Simulation summary

formula	symmetry	case	theory	result	measured
CdCs<sub>2</sub>O<sub>6</sub>Se<sub>2</sub>	R-3m, No. 166	(10-10)-plane biaxial strain: -0.75%	LDA	lattice constant a 5.768 Å; lattice constant c 20.01 Å; density 5.500 g/cm³; mean distance to the nearest neighbour 2.005 Å; shortest distance from Cd to its first shell of neighbours 2.297 Å; longest distance from Cd to its first shell of neighbours 2.311 Å	unstrained CdCs2O6Se2 (R-3m): a = 5.825, c = 20.801 Å (298 K, diffraction)
matlockite-type BaFI	P4/nmm, No. 129	-	PBE	lattice constant a 4.636 Å; lattice constant c 8.477 Å; density 5.162 g/cm³; mean distance to the nearest neighbour 3.009 Å; shortest distance from Ba to its first shell of neighbours 2.708 Å; longest distance from Ba to its first shell of neighbours 2.708 Å	a = 4.654, c = 7.962 Å (PbFCl type, single crystal, X-ray diffraction); BaFI (P4/nmm): density 5.45 g/cm³ (Eu-doped)
BiNi<sub>2</sub>O<sub>6</sub>P	Cmcm, No. 63	-	PBE+U	lattice constant a 7.822 Å; lattice constant b 11.97 Å; lattice constant c 5.311 Å	-
ClKS<sub>4</sub>	F-43m, No. 216	under an applied pressure of 4.5 GPa	PBE	lattice constant a 8.869 Å; density 1.931 g/cm³; mean distance to the nearest neighbour 2.534 Å; mean distance from the S site to its first shell of neighbours 2.315 Å	-
alpha-AsGaO<sub>4</sub>	-	(0001)-plane biaxial strain: +1%	PBE	lattice constant a 5.166 Å; lattice constant c 11.60 Å; density 3.879 g/cm³; mean distance to the nearest neighbour 1.740 Å; shortest distance from O to its first shell of neighbours 1.716 Å; longest distance from O to its first shell of neighbours 1.861 Å	unstrained AsGaO4 (P3121): a = 4.986, c = 11.375 Å (173 K, diffraction); unstrained AsGaO4 (hexagonal, P3121): density 4.2 g/cm³ (calculated from X-ray cell)
ordered W<sub>0.5</sub>Mo<sub>0.5</sub>Te<sub>2</sub>	-	two-dimensional crystal	PBEsol	lattice constant a 3.412 Å; lattice constant b 6.258 Å; mean distance to the nearest neighbour 2.720 Å; height between the outermost atoms 4.132 Å; shortest distance from Mo to its first shell of neighbours 2.682 Å; longest distance from Mo to its first shell of neighbours 2.834 Å	-
AlAsInP	Pmm2, No. 25	(001)-plane biaxial strain: -4.5%	PBEsol	lattice constant a 3.885 Å; lattice constant b 3.910 Å; lattice constant c 6.045 Å; density 4.479 g/cm³; mean distance to the nearest neighbour 2.416 Å; shortest distance from P to its first shell of neighbours 2.363 Å	-
Nb<sub>7</sub>Ni<sub>6</sub>	R-3m, No. 166	(0001)-plane biaxial strain: +1%	PBE	lattice constant a 4.976 Å; lattice constant c 26.73 Å; density 8.713 g/cm³; mean distance to the nearest neighbour 2.570 Å; shortest distance from Nb to its first shell of neighbours 2.555 Å; longest distance from Nb to its first shell of neighbours 3.177 Å	-
BaCaZr2O6	Amm2, No. 38	-	PBEsol	lattice constant a 8.257 Å; lattice constant b 5.833 Å; lattice constant c 5.948 Å; density 5.284 g/cm³; mean distance to the nearest neighbour 2.145 Å; shortest distance from Zr to another atom 2.029 Å	-
Mg<sub>3</sub>PbS<sub>4</sub>	R3m, No. 160	under an applied pressure of 4.5 GPa	PBEsol	lattice constant a 3.928 Å; lattice constant c 41.59 Å; density 3.661 g/cm³; mean distance to the nearest neighbour 2.430 Å; shortest distance from Mg to its first shell of neighbours 2.381 Å; longest distance from Mg to its first shell of neighbours 2.417 Å	-
BiSbSeTe<sub>2</sub>	-	two-dimensional crystal, uniaxial strain ε<sub>xx</sub> = +1.5%, x ∥ shortest lattice vector	PBEsol	lattice constant a 4.272 Å; lattice constant b 7.280 Å; mean distance to the nearest neighbour 2.975 Å; height between the outermost atoms 7.088 Å; shortest distance from Bi to its first shell of neighbours 3.029 Å; longest distance from Bi to its first shell of neighbours 3.055 Å	-
CuInO<sub>2</sub>	I4mm, No. 107	under an applied pressure of 8 GPa	r²SCAN+D3(BJ)	lattice constant a 4.019 Å; lattice constant c 6.145 Å; density 7.038 g/cm³; mean distance to the nearest neighbour 2.044 Å; mean distance from the In site to its 4 nearest neighbours 2.136 Å	-